First-principles data

tetragonal TiGe₂O₆ (space group P4₂/mnm) / r2SCAN / heat of formation -2.29 eV/atom
trigonal Ba₁₈Dy₇Ga₅O₃₆ (space group P321) / HSE06 (remark: 4f moments left out) / magnetic moment 0.00 μB per atom
bismuth iron garnet (Bi₃Fe₅O₁₂) / r2SCAN+U / heat of formation -1.57 eV/atom
Ga4B9N9Se4 (space group P3m1) / r2SCAN+rVV10 / volume per atom 14.0 A^3/atom
rhombohedral Tm₃ScS₆ (space group R3) / r2SCAN (remark: 4f moments left out) / magnetic moment 0.00 μB per atom
KTaS2 (space group P63/mmc) / r2SCAN / theoretical band gap Eg 0.95 eV
orthorhombic Rb₂NaAg₂O₄ (space group Cmcm) / r2SCAN / volume per atom 19.8 A^3/atom
hexagonal Hf₂PS₂ (space group P6₃/mmc) / r2SCAN+rVV10 / volume per atom 20.8 A^3/atom
triclinic Ce₃Y₄O₁₂ (space group P1̄) / HSE06 / theoretical lowest direct bandgap 3.83 eV
rock-salt manganese telluride (space group Fm3̄m) / r2SCAN+rVV10 / volume per atom 24.3 A^3/atom [experiment: volume = 26.73 Å³/atom (diffraction)]
Sc3TcPt2Sb3 (space group Imm2) / r2SCAN+rVV10 / ρ_calc 8.56 g/cc / E_coh per atom 5.36 eV/atom / N(EF) 0.723 per eV per atom
tetragonal vanadyl molybdate (VMoO₅) (space group P4/nmm) / r2SCAN+U / bulk modulus B0 49 GPa
rhombohedral CsKNaSb (space group R3m) / r2SCANh / magnetic moment 0.00 μB per atom
orthorhombic CrWO₄ (space group Cmmm) / r2SCAN+U / volume per atom 10.7 A^3/atom
VCr2B2C (space group Cmmm) / r2SCAN (remark: the magnetic order is undecided) / magnetic moment 0.00 μB per atom
orthorhombic K₂CdSiS₄ (space group C222) / HSEsol / heat of formation -1.07 eV/atom
trigonal EuYO₃ (space group P3m1) / r2SCAN / heat of formation -3.46 eV/atom
tetragonal Sc₂RuTe₂ (space group I4̄2d) / r2SCAN / volume per atom 23.4 A^3/atom
rhombohedral lithium bismuthide (Li₃Bi) (space group R3m) / r2SCAN / ρ_calc 4.59 g/cc / E_coh per atom 2.37 eV/atom [experiment: Li3Bi (Fm-3m): density = 5.03 g/cm³ (X-ray density)]
triclinic Mn₂Se₂S (space group P1̄) / r2SCAN / ρ_calc 4.88 g/cc / energy relative to competing phases 58 meV atom⁻¹ / E_coh per atom 3.69 eV/atom / N(EF) 0.39 per eV per atom
delafossite AgLuO₂ / HSE06 / heat of formation -2.34 eV/atom
orthorhombic silver thioarsenate (Ag₃AsS₄) (space group Pmn2₁) / r2SCAN+rVV10 / ρ_calc 5.02 g/cc / energy relative to competing phases 10 meV atom⁻¹ / E_coh per atom 3.24 eV/atom
tetragonal ZrFeIr₂Pt₂ (space group I4/mmm) / r2SCAN / maximum local magnetic moment 3.22 μ_B / saturation magnetization 0.00 T / magnitude of the spin polarisation P at the Fermi energy 0.0 % / E(lowest non-FM order) − E(FM) -83.5 meV per magnetic atom
K7As3 (space group Amm2) / HSE06 / theoretical lowest direct bandgap 0.75 eV / ρ_calc 2.28 g/cc